Computed values

crystal, space group, system, functional, remark, result, expt.
Nb2IrRh, P4/mmm, -, MS2, -, density of states within about 0.2 eV of the Fermi level 0.768 states/eV per atom; mean Fermi velocity 5.338 10⁵ m/s, -
Pd5Ge, C2/m, -, HSE06, -, density of states within about 0.2 eV of the Fermi level 0.380 states/eV per atom, -
FeCoB2, Imm2, -, PBEsol, -, density of states within about 0.2 eV of the Fermi level 0.518 states/eV per atom; mean Fermi velocity 2.582 10⁵ m/s; shear modulus (Hill average) 110.4 GPa; Young's modulus (Hill average) 292.4 GPa; Poisson's ratio (Hill average) 0.324; longitudinal speed of sound in a polycrystal 7.868 km/s, -
Nb6ReAl, Pm-3, -, r²SCAN+D3(BJ)+SOC, -, density of states within about 0.2 eV of the Fermi level 0.622 states/eV per atom, -
Na4PdPtH4, Cmmm, -, PBEsol, -, density of states within about 0.2 eV of the Fermi level 0.071 states/eV per atom; shear modulus (Hill average) 16.14 GPa; Young's modulus (Hill average) 41.09 GPa; Poisson's ratio (Hill average) 0.273; longitudinal speed of sound in a polycrystal 3.310 km/s; transverse speed of sound in a polycrystal 1.850 km/s, -
HfAuCu4, F-43m, "(001) biaxial strain, ε∥ = +2%, ε⊥ = 0", PBEsol, -, "density of states within about 0.2 eV of the Fermi level 0.528 states/eV per atom; energy relative to the unstrained cell 12.74 meV/atom; mean in-plane stress, positive in tension 7.167 GPa", -
Co4AlIn2Ge, Pmmm, +1.5% (001) biaxial strain, PBEsol, -, "density of states within about 0.2 eV of the Fermi level 0.520 states/eV per atom; spin polarisation near the Fermi level 29.53 %; largest spin moment on one atom 0.629 μB; energy relative to the unstrained cell 5.183 meV/atom; mean in-plane stress, positive in tension 4.087 GPa", -
MoNi2Ga, P4/mmm, lattice parameters set to MoNi2Al values, HSE06, -, density of states within about 0.2 eV of the Fermi level 0.532 states/eV per atom, -
HgGa7, Fm-3m, -, HSE12, "doubtful: the k-mesh, or the interpolation on it, may be too coarse", density of states within about 0.2 eV of the Fermi level 0.262 states/eV per atom, -
TiCuIn, P63/mmc, -, HSE06, -, density of states within about 0.2 eV of the Fermi level 0.615 states/eV per atom; shear modulus (Hill average) 59.13 GPa; Young's modulus (Hill average) 151.1 GPa; elastic constant C11 208.6 GPa; elastic constant C12 90.43 GPa; elastic constant C13 59.16 GPa, -
ordered Sn0.875Ge0.125, Cm, at a pressure of 4 GPa, r2SCAN, -, density of states within about 0.2 eV of the Fermi level 0.042 states/eV per atom, -
Ta7Al, Cmmm, -, HSE06, "doubtful: the average over energy may be far from the value at the Fermi level itself, and can even change the other way", density of states within about 0.2 eV of the Fermi level 0.956 states/eV per atom, -
HgSn3Te3Se, Amm2, on the lattice of PbSn3Te3Se, WC, -, density of states within about 0.2 eV of the Fermi level 0.093 states/eV per atom, -
HfB, Cmcm, -, r2SCAN, -, density of states within about 0.2 eV of the Fermi level 0.423 states/eV per atom; mean Fermi velocity 5.100 10⁵ m/s; shear modulus (Hill average) 177.6 GPa; Young's modulus (Hill average) 414.2 GPa; Poisson's ratio (Hill average) 0.166; longitudinal speed of sound in a polycrystal 6.026 km/s, -
Ti2WNi, Fm-3m, +1.5% strain applied along the [001] axis, LDA (VWN), -, density of states within about 0.2 eV of the Fermi level 0.524 states/eV per atom; mean Fermi velocity 3.017 10⁵ m/s, -
Mg4Al, Immm, -, r2SCAN, -, density of states within about 0.2 eV of the Fermi level 0.369 states/eV per atom; shear modulus (Hill average) 28.26 GPa; Young's modulus (Hill average) 70.48 GPa; Poisson's ratio (Hill average) 0.247; longitudinal speed of sound in a polycrystal 6.544 km/s; transverse speed of sound in a polycrystal 3.793 km/s, -
full-Heusler TiRu2Si, -, -, PBEsol, -, density of states within about 0.2 eV of the Fermi level 0.034 states/eV per atom; shear modulus (Hill average) 142.1 GPa; Young's modulus (Hill average) 362.4 GPa; elastic constant C11 492.4 GPa; elastic constant C12 156.1 GPa; elastic constant C44 127.0 GPa, -
Ti3TaGa2C2, P3m1, -, PBEsol, -, density of states within about 0.2 eV of the Fermi level 0.376 states/eV per atom; shear modulus (Hill average) 120.4 GPa; Young's modulus (Hill average) 291.0 GPa; elastic constant C11 334.9 GPa; elastic constant C12 80.61 GPa; elastic constant C13 95.34 GPa, -
SiB, R3m, -, MS-PBEl, -, density of states within about 0.2 eV of the Fermi level 0.245 states/eV per atom; mean Fermi velocity 13.58 10⁵ m/s, -
TaRuIrCu, Pmmm, -, HISS+SOC, -, density of states within about 0.2 eV of the Fermi level 0.702 states/eV per atom; mean Fermi velocity 3.296 10⁵ m/s, -
CdIr2Sn2, P-3m1, +2% (0001) biaxial strain, SCAN, -, "density of states within about 0.2 eV of the Fermi level 0.411 states/eV per atom; energy relative to the unstrained cell 9.567 meV/atom; mean in-plane stress, positive in tension 4.086 GPa", -
Zr4AgGa, I422, -, vdW-DF-C09, -, density of states within about 0.2 eV of the Fermi level 1.099 states/eV per atom, -
CoSn2, I4/mcm, -1.2% strain applied along the [100] axis, r²SCAN+SOC, -, "density of states within about 0.2 eV of the Fermi level 0.452 states/eV per atom; energy relative to the unstrained cell 1.711 meV/atom; uniaxial stress, positive in tension -2.454 GPa", -
AgO, P42/mmc, -, MS-B86bl, -, density of states within about 0.2 eV of the Fermi level 0.417 states/eV per atom; mean Fermi velocity 3.774 10⁵ m/s, -
ordered Sn0.375Si0.125Ge0.5, Amm2, -, rev-vdW-DF2, -, density of states within about 0.2 eV of the Fermi level 0.100 states/eV per atom, -
Hf3Ru, Immm, -, optPBE-vdW, -, density of states within about 0.2 eV of the Fermi level 0.886 states/eV per atom; mean Fermi velocity 3.315 10⁵ m/s, -
Ni2CuSn, I4/mmm, -, WC, -, density of states within about 0.2 eV of the Fermi level 0.573 states/eV per atom; mean Fermi velocity 5.127 10⁵ m/s, -
Ti2NbAl5, Pmm2, -, MS-B86bl, -, density of states within about 0.2 eV of the Fermi level 0.461 states/eV per atom, -
Hf2AgNi3Al2, P-4m2, -, PBEsol, -, density of states within about 0.2 eV of the Fermi level 0.632 states/eV per atom, -
GeSc2Te4, R3m, -, optB88-vdW, -, density of states within about 0.2 eV of the Fermi level 0.221 states/eV per atom, -
CaMn2P2, P-3m1, +1.5% strain applied along the [0001] axis, r²SCAN+SOC, -, "density of states within about 0.2 eV of the Fermi level 0.698 states/eV per atom; largest spin moment on one atom 3.053 μB; largest orbital moment on one atom, in size 0.005 μB", "CaMn2P2 (P-3m1): ordered moment 4.2 μB (for Mn, give or take 0.5, at a low temperature, by neutron diffraction, on a single crystal)"
MgTiPdIn, P4mm, lattice parameters set to MgTiCuIn values, LAK, -, density of states within about 0.2 eV of the Fermi level 0.780 states/eV per atom; mean Fermi velocity 3.170 10⁵ m/s, -